1. ZnCdHg4Se2Te4 (space group C2): PBEsol (remark: doubtful: it relaxed to a cell whose proportions differ from the given one's by over 8%) V/N 27.9 Å3/atom
2. triclinic La2Y3Pt2 (space group P-1, no. 2): OFR2 V/N 27.6 Å3/atom
3. triclinic ordered ZnSe0.25Te0.5S0.25 (space group P1, no. 1): PBEsol V/N 24.2 Å3/atom
4. rhombohedral SrCaRhGa (space group R3m, no. 160): PET-OMAD-S (machine-learned potential) V/N 29.9 Å3/atom
5. orthorhombic DyMoB4 (space group Pbam, no. 55): PET-OMat-S (machine-learned potential) V/N 10.6 Å3/atom
6. orthorhombic V3Rh2 (space group Fmmm, no. 69): r²SCAN V/N 13.5 Å3/atom
7. Hf2Co4Ga3 (space group C2/m): PET-OMat-S (machine-learned potential) V/N 14.1 Å3/atom
8. monoclinic ordered PbZn0.5Hg0.5Te2 (space group P2/m, no. 10): r²SCAN V/N 30.2 Å3/atom
9. monoclinic In3Ga2AlN3As3 (space group Cm, no. 8): r²SCAN V/N 18.7 Å3/atom
10. hexagonal NbMo3Co3 (space group P-6m2, no. 187): r²SCAN V/N 13.4 Å3/atom
11. triclinic ordered SiSe0.25S0.75 (space group P1, no. 1): rev-vdW-DF2 V/N 22.7 Å3/atom
12. cubic ZrNbRu2 (space group Fm-3m, no. 225): r²SCAN V/N 16.5 Å3/atom
13. rhombohedral Mo3N2 (space group R-3m, no. 166): SevenNet-0 (machine-learned potential) V/N 11.4 Å3/atom
14. trigonal Cd6SSe5 (space group P31m, no. 157): r²SCAN V/N 28.3 Å3/atom
15. Mo3Cu (space group Pm-3n): MACE-MPA-0 (machine-learned potential) V/N 15.1 Å3/atom
16. WZ GaAs: PBEsol V/N 22.7 Å3/atom; vs lab value: GaAs (F-43m): volume 22.59 Å³/atom (diffraction)